| crystal | space group | system | observed | method | remark | result |
|---|---|---|---|---|---|---|
| AgBiOCl₂ | No. 63 | freestanding sheet, thickness 1 layer | - | rev-vdW-DF2 | doubtful | hole eff. mass (directional harmonic avg.) 1.491 m0 |
| Sn₂SSe | No. 38 | freestanding sheet, 3-layer slab | - | r2SCAN+rVV10 | doubtful | hole eff. mass (directional harmonic avg.) 0.120 m0 |
| GeS2 | P42/nmc | sheet, 2 layers | - | PBEsol+D3 | doubtful | hole eff. mass (directional harmonic avg.) 0.675 m0 |
| Cd₆TeS₃Se₂ | No. 8 | - | - | r2SCAN | doubtful | hole eff. mass (directional harmonic avg.) 0.380 m0 |
| W₃MoS₆Se₂ | No. 8 | - | - | PBE+D3(BJ) | - | hole eff. mass (directional harmonic avg.) 0.687 m0 |
| Al₆As₅P | No. 8 | - | - | PBEsol+D3 | - | hole eff. mass (directional harmonic avg.) 0.239 m0 |
| In₄Te₂SeS | No. 6 | freestanding sheet, 2-layer slab | - | r2SCAN+SOC | - | hole eff. mass (directional harmonic avg.) 1.839 m0 |
| W₃S₅Se | No. 8 | freestanding sheet, 2-layer slab | - | PBE | - | hole eff. mass (directional harmonic avg.) 1.033 m0 |
| InAlO₃ | No. 12 | - | - | AM05 | doubtful | hole eff. mass (directional harmonic avg.) 0.818 m0 |
| Hf2SnS6 | C2/m | - | - | r2SCAN | - | hole eff. mass (directional harmonic avg.) 0.930 m0 |
| Ag₂CdHgAs₂S₆ | No. 1 | - | - | PBEsol | doubtful | hole eff. mass (directional harmonic avg.) 0.869 m0 |
| HfTiS₄ | No. 18 | - | - | GLLB-SC | - | hole eff. mass (directional harmonic avg.) 0.307 m0 |
| 2H ε-GaSe | - | - | hole mass = 1.1 m_e (epsilon (AB stacking), in the basal plane, 85 K, ARPES) | PBE+D3(BJ) | - | hole eff. mass (directional harmonic avg.) 0.205 m0 |
| YScAl₄N₆ | No. 8 | - | - | TPSS | - | hole eff. mass (directional harmonic avg.) 1.467 m0 |
| GeSn₂S₃Se₃ | No. 8 | - | - | rev-vdW-DF2 | doubtful | hole eff. mass (directional harmonic avg.) 1.383 m0 |
| BiSbBr₆ | No. 5 | - | - | PBE+D3(BJ) | - | hole eff. mass (directional harmonic avg.) 2.065 m0 |
| Ga₈Te₃Se₃S₂ | No. 6 | - | - | PBE+D3(BJ) | - | hole eff. mass (directional harmonic avg.) 0.207 m0 |
| 4H-SnS2 | P63mc | sheet, 3 layers | - | PBE+D3(BJ) | - | hole eff. mass (directional harmonic avg.) 1.822 m0 |
| PbI2 | Cmce | sheet, 4 layers | - | rSCAN | - | hole eff. mass (directional harmonic avg.) 0.943 m0 |
| Ca3ZnF8 | Pm-3m | - | - | PBE+D3(BJ) | - | hole eff. mass (directional harmonic avg.) 2.987 m0 |
| GeSb₂Se₄ | No. 160 | - | - | LDA | doubtful: the gap is so narrow that the bands may be inverted | hole eff. mass (directional harmonic avg.) 0.140 m0 |
| HfSnMoS₆ | - | freestanding sheet | - | revPBE | doubtful: the gap is so narrow that the bands may be inverted | hole eff. mass (directional harmonic avg.) 0.333 m0 |
| CsAlS₂ | No. 15 | - | - | r2SCAN | - | hole eff. mass (directional harmonic avg.) 1.917 m0; Voigt–Reuss–Hill shear modulus 8.68 GPa; E_Hill 22.33 GPa; Voigt-Reuss-Hill Poisson ratio ν_VRH 0.287; longitudinal sound velocity vl (polycrystalline) 3.124 km/s; speed of sound (shear waves, polycrystal) 1.708 km/s |
| Y₆TaNbO₁₄ | No. 12 | - | - | PBE | - | hole eff. mass (directional harmonic avg.) 1.714 m0 |
| LiCuClBr | No. 156 | - | - | WC | doubtful | hole eff. mass (directional harmonic avg.) 1.180 m0 |
| ZrTiSn₂S₈ | No. 3 | - | - | GLLB-SC | - | hole eff. mass (directional harmonic avg.) 0.643 m0 |
| ilmenite CdSnO3 | R-3 | - | - | r2SCAN | doubtful | hole eff. mass (directional harmonic avg.) 2.680 m0 |
| ScGaO3 | C2/m | - | - | PBE | doubtful | hole eff. mass (directional harmonic avg.) 1.465 m0 |
| Ge₂Si₂N₄SO | No. 8 | - | - | PBEsol+D3 | doubtful | hole eff. mass (directional harmonic avg.) 1.465 m0 |
| Cd₃F₂Cl₄ | No. 139 | - | - | PBEsol+D3(BJ) | - | hole eff. mass (directional harmonic avg.) 0.788 m0; maximum zone-centre vibrational frequency of the computational cell 542.9 cm^-1 |
| Ba₄TeSe₃ | No. 221 | - | - | PBE+D4 | - | hole eff. mass (directional harmonic avg.) 0.432 m0; Voigt–Reuss–Hill shear modulus 20.72 GPa; E_Hill 52.17 GPa; maximum zone-centre vibrational frequency of the computational cell 132.9 cm^-1; mixing energy relative to BaTe and BaSe in the Fm3̄m structure 36.32 meV per atom; Voigt-Reuss-Hill Poisson ratio ν_VRH 0.259 |
| SnGeSiN₄ | No. 11 | - | - | GLLB-SC | - | hole eff. mass (directional harmonic avg.) 1.891 m0 |